Simulation summary

We ran HSE06@PBE on PtZnO2 [P4/nmm] (-0.75% biaxial strain in the (001) plane) and found that its theoretical band gap is 2.24 eV.
When orthorhombic In6Ga2Te7S [Amm2, no. 38] (+1% uniaxial strain parallel to [100]) is calculated with PET-OMat-S (machine-learned potential), the volume is 31.9 Å³ per atom.
When calcite-type ScBO3 [R-3c] (+3.6% shear strain between [0001] and [1-100]) is calculated with GGA-PBEsol (remark: doubtful: differences from other cells or methods may come from unequal k-meshes, smearings or other settings; without LO-TO splitting), the highest zone-center phonon frequency is 1218 cm⁻¹.
When NiAs-type NbS [P6_3/mmc, no. 194] is calculated with WC, the volume is 15.4 Å³ per atom. Experimentally, it has a volume of 15.42 Å³/atom (diffraction).
We ran GLLB-SC on monoclinic AuAlCl4 [C2/m, no. 12] and found that its mean electron effective mass is 0.63 electron masses.
We ran GGA-PBE on rhombohedral Zr2Ta3N5 [R-3m, no. 166] and found that its formation energy is -1.22 eV per atom.
We ran SevenNet-0 (machine-learned potential) on cubic Ba4Sn3PbO12 [Im-3m, no. 229] and found that its bulk modulus is 124 GPa.
When CuPt-ordered Ga2AsSb [R3m] (at 4.5 GPa) is calculated with GGA-PBE, the density of states within about 0.2 eV of the Fermi level is 0.018 states/eV per atom.
We ran MACE-MPA-0 (machine-learned potential) on YZr2Ni3Al3 [Imm2] (+1.2% biaxial strain in the (001) plane) and found that its volume is 16.9 Å³ per atom.
We ran GGA-PBE on trigonal Ba4AlGa3Si4H4 [P3m1, no. 156] (remark: doubtful: it includes the strain energy of another functional's geometry) and found that its formation energy is -0.43 eV per atom.
We ran GGA-PBE on orthorhombic LiZnF3 [Cmcm, no. 63] and found that its mean electron effective mass is 0.57 electron masses.
When alpha-CdP2 is calculated with r²SCAN (remark: without LO-TO splitting), the highest zone-center phonon frequency is 464 cm⁻¹. As measured, CdP2 (P43212) has a highest zone-centre phonon of 465.7 cm⁻¹ (single crystal, infrared reflectance).
When monoclinic Ge3Si5C4 [Pm, no. 6] (-2.4% equibiaxial strain in (100)) is calculated with r²SCAN, the longest distance from Si to its first shell of neighbours is 2.480 Å and the strain normal to the (100) plane is 2.087 %.
We ran GGA-PBE on monoclinic Hf4PtSi3 [Pm, no. 6] (+4.5% equibiaxial strain in (001)) and found that its density of states within about 0.2 eV of the Fermi level is 0.620 states/eV per atom, its energy relative to the unstrained cell is 48.50 meV/atom and its mean in-plane stress, positive in tension is 8.936 GPa.
We ran r²SCAN on hexagonal HfSe [P-6m2, no. 187] (remark: without LO-TO splitting) and found that its highest zone-center phonon frequency is 216 cm⁻¹.
We ran mBJ on orthorhombic VSe [Cmcm, no. 63] and found that its largest spin moment on one atom is 2.279 μB.
We ran GGA-PBE on cubic Ta4Co2B [Fd-3m, no. 227] and found that its largest spin moment on one atom is 0.460 μB.
When PbSi2CGe2 [P3m1] (on the lattice of HfSi2CGe2) is calculated with GGA-PBE, the density of states within about 0.2 eV of the Fermi level is 0.265 states/eV per atom.
We ran GGA-PBEsol on hexagonal SiSn [P6_3mc, no. 186] (+2% uniaxial strain parallel to [1-100]) and found that its volume is 27.2 Å³ per atom.
When trigonal Cu2InGaO4 [P-3m1, no. 164] is calculated with GGA-PBE, the mean electron effective mass is 0.45 electron masses.
When trigonal Zn2STe [P3m1, no. 156] is calculated with GGA-PBEsol (remark: doubtful: the gap is so narrow that the bands may be inverted), the mean electron effective mass is 0.12 electron masses.
When CrNbS4 [P-6m2] (+1% biaxial strain in the (0001) plane, other dimensions held) is calculated with rVV10 (remark: doubtful), the theoretical band gap is 0.00 eV.
When marcasite-type RuP2 [Pnnm] is calculated with GGA-PBE, the theoretical band gap is 0.45 eV. In the lab, it shows an optical gap of 0.8 eV (300 K, direct).
We ran r²SCAN on tetragonal ScGa2AlN4 [P-42m, no. 111] and found that its elastic Debye temperature is 607.5 K.